First-principles data

Sn3MoS2Se6 (P3m1) by rev-vdW-DF2 -> volume 23.2 Å³ per atom
Cu2ZnSnSe4 (I-42m), (100) biaxial strain, ε = -1.5% by DFT-PBEsol -> volume 22.5 Å³ per atom [experimental value: unstrained Cu2ZnSnSe4 (I-42m): volume = 22.93 Å³/atom (diffraction)]
LiAgClBr (P4/mmm), +2.4% biaxial strain in the (100) plane by PBE+D3 -> volume 21.8 Å³ per atom
FePtNi2 (P3m1) by DFT-PBE -> volume 12.6 Å³ per atom
Al4GeO8 (C2/m) by DFT-PBE -> volume 10.2 Å³ per atom
HfTa2 (Fd-3m) by SevenNet-l3i5 (machine-learned potential) -> volume 20.1 Å³ per atom
HfRu2NiSi4 (Pm) by PET-OMat-S (machine-learned potential) -> volume 14.5 Å³ per atom
SnGe3O8 (C2/m), (001) biaxial strain, ε = +0.5% by rigid-ion Morse (force field) -> volume 10.1 Å³ per atom
ZrSiC2 (P63mc), under uniaxial strain of -2.25% in the [0001] direction by r²SCAN+D3(BJ) -> volume 13.0 Å³ per atom
NbTaRuCo5 (Pmm2) by DFT-PBEsol -> volume 12.0 Å³ per atom
Ca2MgWO6 (Fm-3m) by DFT-PBEsol -> volume 11.7 Å³ per atom [experimental value: Ca2MgWO6 (P21/c): volume = 11.60 Å³/atom (293 K, diffraction)]
SbBN2 (Pmmn) by rev-vdW-DF2 -> volume 11.7 Å³ per atom